When dizirconium silicide (I4/mcm) (lattice parameters set to Ta2Si values) is calculated with GGA-PBEsol, the mean density of states in a window of roughly ±0.2 eV centred on EF is 0.424 states/eV per atom, the unscreened plasma energy averaged over polarisation directions is 4.199 eV, the ħω_p,ab is 3.881 eV, the ωp ∥ c is 4.772 eV, the ρ × λ (directional average) is 14.83 10⁻¹⁶ Ω m² and the basal-plane ρλ is 16.81 10⁻¹⁶ Ω m². When K4BiVCl12 (R-3m) is calculated with MACE-MPA-0 (machine-learned potential), the V/N is 30.8 Å³/atom. When a free-standing 2D crystal of cadmium difluoride is calculated with rSCAN, the direction-averaged hole mass mh (harmonic mean) is 1.741 m₀. When 2H-tungsten(IV) selenide is calculated with GW (G₀W₀@PBE) (remark: doubtful), the calculated band gap Eg is 1.03 eV. When WSe2 (P63/mmc) is measured, the band gap is 1.2 eV (n-type). We ran r²SCAN on LiCuIBr (P3m1) and found that its C33 is 40.26 GPa and its C44 is 6.86 GPa. When ordered CaS0.5Se0.5 (P-6m2) is calculated with r²SCAN, the V/N is 30.0 Å³/atom. We ran SevenNet-0 (machine-learned potential) on SnWO5 (Pm) (uniaxially strained by -2.4% along [100]) and found that its V/N is 14.0 Å³/atom. When YAlN2 (R-3m) is calculated with PET-OMat-S (machine-learned potential) (remark: without LO-TO splitting), the ω_max(Γ) is 607 1/cm. When ErNi4In (F-43m) is calculated with MACE-MPA-0 (machine-learned potential), the E_form is -0.41 eV per atom. We ran GGA-PBE on InNa7O4 (Cmmm) and found that its ρ is 2.627 g/cm^3, its average nearest-neighbor distance ⟨dNN⟩ is 2.318 angstrom, its lattice constant a is 6.802 angstrom, its lattice parameter b is 9.297 angstrom, its length of lattice vector c is 6.792 angstrom and its mean Na-site bond distance (CN = 2) is 2.390 angstrom. We ran PET-OMAD-S (machine-learned potential) on dhcp copper and found that its lowest optical-branch frequency at the BZ center (negative for an imaginary mode) is 77.40 1/cm. When MgSn3O4 (P4mm) is calculated with optB88-vdW, the V/N is 18.3 Å³/atom. We ran MACE-MPA-0 (machine-learned potential) on gallium monophosphide (lattice parameters set to GaAs values) and found that its longitudinal wave velocity of the polycrystalline aggregate is 5.062 km/s, its transverse acoustic velocity vT in polycrystalline form is 3.200 km/s and its Debye temperature (elastic) is 365.3 K. Experimentally, unstrained GaP (F-43m) has a longitudinal speed of sound of 6.3 km/s and a transverse speed of sound of 3.75 km/s. Experimentally, unstrained GaP (zincblende, F-43m) has a Debye temperature of 468 K. When AgYSi2O6 (P4/mmm) (at 4 GPa) is calculated with GGA-PBEsol, the incompressibility is 265 GPa. When ordered SrZr0.5Ti0.5O3 (P4mm) (2 GPa) is calculated with PW91+U (remark: doubtful), the direction-averaged hole mass mh (harmonic mean) is 1.305 m₀. When Ag3Mo (Fm-3m) is calculated with r²SCAN (remark: not the ground state; doubtful: the cell isn't fully relaxed; without LO-TO splitting), the ω_max(Γ) is 149 1/cm. When PbCd3Se2Te2 (Pm) ((010) plane strained biaxially by -2.4%) is calculated with GGA-PBE, the elastic strain energy is 5.643 meV/atom and the mean in-plane stress (negative in compression) is -0.976 GPa. When edgarbaileyite (Hg6Si2O7) (uniaxially strained by -1.6% along [100]) is calculated with PBE+D3(BJ), the calculated smallest valence-to-conduction band gap at the same k-point is 1.662 eV. When ThPd2Ge2 (I4/mmm) is calculated with GGA-PBEsol, the C33 is 210.4 GPa, the C44 is 63.68 GPa, the νH is 0.343, the longitudinal wave velocity of the polycrystalline aggregate is 4.477 km/s, the transverse acoustic velocity vT in polycrystalline form is 2.189 km/s and the Debye temperature (elastic) is 276.9 K. We ran GGA-PBEsol on Pt5Pd3Si8 (Pm) (uniaxially strained by +1% along [001]) and found that its calculated band gap Eg is 0.00 eV. When LiMn2O3 (C2/c) is calculated with GGA-PBEsol (remark: not the ground state), the lattice constant a is 5.342 angstrom, the lattice parameter b is 8.527 angstrom, the length of lattice vector c is 9.788 angstrom, the ρ is 4.933 g/cm^3, the average nearest-neighbor distance ⟨dNN⟩ is 1.989 angstrom and the cell angle beta (conventional cell) is 95.42 deg. We ran GGA-PBE on L12 trinickel silicide (remark: without LO-TO splitting) and found that its ω_max(Γ) is 319 1/cm. We ran r²SCAN on manganese monoarsenide (Fm-3m) and found that its magnetization M is 1.99 Bohr magnetons per atom. Experimentally, MnAs (phase not stated) has a saturation moment per atom of 1.7 μB (saturation moment at 0 K). We ran DFT-LDA on ordered InP0.25As0.75 (P3m1) and found that its lowest optical-branch frequency at the BZ center (negative for an imaginary mode) is 35.89 1/cm. When Chevrel-phase NaMo6Se8 ((0001) plane strained biaxially by +2.4%) is calculated with GGA-PBEsol, the V/N is 21.0 Å³/atom. Measurements on unstrained NaMo6Se8 (R-3) find a volume of 20.66 Å³/atom (300 K, diffraction). When ordered Ga0.5Al0.5As0.5Sb0.5 (I212121) is calculated with GGA-PBEsol, the incompressibility is 61 GPa. We ran DFT-LDA on SnSb2O6 (R3) (R3 ordering, 35% unlike pairs) (remark: doubtful: it includes the strain energy of another functional's geometry) and found that its E_form is -1.59 eV per atom. We ran DFT-LDA on Pb2RuNbO6 (P4/mcc) and found that its magnetization M is 0.06 Bohr magnetons per atom. When Hf2Rh (I4/mcm) is calculated with DFT-LDA, the mean density of states in a window of roughly ±0.2 eV centred on EF is 1.175 states/eV per atom. We ran r2SCAN+D3(BJ) on diindium monoxide (Pn-3m) and found that its V/N is 20.9 Å³/atom. When β-carborundum is calculated with MEAM (force field) (remark: without LO-TO splitting), the ω_max(Γ) is 1140 1/cm. Measurements on SiC (F-43m) find a highest zone-centre phonon of 797.5 cm⁻¹ (3C (zinc blende), 292 K, FTIR reflectance). When ordered Ga0.5Al0.5P0.5Sb0.5 (Pmm2) is calculated with HSE06@PBE, the calculated smallest valence-to-conduction band gap at the same k-point is 0.977 eV.